Computed values

## orthorhombic PbTb2Te4 (Pnma), (101) surface
r2SCAN+rVV10 results
surface energy: 0.58 J/m²

## triclinic Pb2Te5 (P1)
HSE06 with spin-orbit coupling where it matters, averaged at 300 K, over all directions results
mean hole mass in HSE06: 0.41 mₑ

## tetragonal O4PtV (I4_1md)
r2SCAN+U results
formation energy: -1.63 eV per atom

## Sr5Cu2O8 (I4/mmm), (211) surface
r2SCAN meta-GGA results
adsorption energy of whole H2 in r2SCAN: -0.13 eV

## hexagonal Ga4Nb5 (P6_3/mcm), (10-10) surface, sites: 1
RPA, on RPBE's structures results
adsorption energy of OH in the RPA: -2.31 eV

## tetragonal HfNTa2 (P4/nmm)
r2SCAN meta-GGA results
elongation of the equilibrium shape: 1
flatness of the equilibrium shape: 1.07
share of the equilibrium shape on its main form of face: 26 %
mean surface energy of the equilibrium shape: 2.333 J/m²
formation energy of a 5 nm particle: -0.624 eV per atom
sphericity of the equilibrium shape: 0.92

## rhombohedral AsFeO24P6Ti2Zn2 (R3)
r2SCAN+U results
density: 3.49 g/cm³
energy above competing phases: 66 meV/atom

## trigonal CCr6N2 (P-31m)
r2SCAN meta-GGA results
elongation of the equilibrium shape: 1.01
flatness of the equilibrium shape: 1
share of the equilibrium shape on its main form of face: 36 %
mean surface energy of the equilibrium shape: 2.09 J/m²
formation energy of a 5 nm particle: -0.120 eV per atom
sphericity of the equilibrium shape: 0.95

## monoclinic In31Se16Sn16V (P2)
r2SCAN+rVV10 results
largest atomic moment: 2.06 μB
magnetisation: 0.00 T
lead of parallel spins over the best other order: -2 meV per magnetic atom

## Ag8BiRh7S16 (Cm)
HSEsol results
theoretical band gap with spin-orbit coupling: 0.54 eV
density: 6.15 g/cm³
energy above competing phases: 41 meV/atom

## tetragonal O4Pd2Y (I4_1/a), (211) surface
r2SCAN meta-GGA results
remark: on (211), next to O and Pd
barrier to splitting adsorbed H2 in r2SCAN: 0.14 eV
energy of H2's fragments side by side in r2SCAN: -1.52 eV
transition-state energy for splitting H2 in r2SCAN: -0.61 eV

## tetragonal Li2SnTe4Zn (I-42m)
r2SCAN+rVV10 results
remark: with most of the surface rearranged
elongation of the equilibrium shape: 1
flatness of the equilibrium shape: 1.01
share of the equilibrium shape on its main form of face: 37 %
mean surface energy of the equilibrium shape: 0.44 J/m²
formation energy of a 5 nm particle: -0.527 eV per atom
sphericity of the equilibrium shape: 0.96

## cubic NScZr3 (Pm-3m), (211) surface
DFT (PBEsol) results
surface energy: 1.95 J/m²

## rhombohedral O12TeY6 (R-3)
r2SCAN+rVV10 results
shear modulus: 77 GPa
Young's modulus: 199 GPa

## triclinic Ge7O32RuSr16 (P1)
r2SCANh results
theoretical band gap: 2.45 eV

## triclinic CrO6Zr2 (P-1)
r2SCAN+U+rVV10 results
theoretical least direct gap: 0.23 eV

## chalcopyrite As2CdSi
HSE06+D3 results
volume: 23.0 Å³ per atom

## orthorhombic NaNbO3 (Pna2_1)
r2SCAN meta-GGA results
theoretical least direct gap: 2.92 eV
measured: NaNbO3 (Pbcm): smallest direct gap = 4.45 eV (295 K, spectroscopic ellipsometry)

## monoclinic Rh2Sc3Y2 (C2/m)
r2SCAN meta-GGA results
bulk modulus: 69 GPa

## hexagonal FeS6Ta3 (P6_322)
r2SCAN+U results
theoretical band gap: 0.00 eV
measured: band gap = 0 eV (metallic, no gap)

## hexagonal GdO3Sc (P6_3cm)
r2SCAN meta-GGA results
bulk modulus: 158 GPa

## tetragonal ordered InSb0.5P0.5 (I-42d)
r2SCAN+rVV10 results
formation energy: -0.26 eV per atom

## trigonal ordered CdSe0.8S0.2 (P3m1), substitutional As impurity at the Se site (As_Se)
r2SCAN+rVV10, against HSE06's band edges results
defect's deepest level, from the nearer band edge: 0.77 eV
defect's acceptor level, above the valence-band top: 0.80 eV
defect's classical barrier to capture: 0.23 eV
peak energy of the acceptor's emission: 0.50 eV

## trigonal Sn2Sr (P-3m1)
r2SCAN+rVV10 results
formation energy: -0.62 eV per atom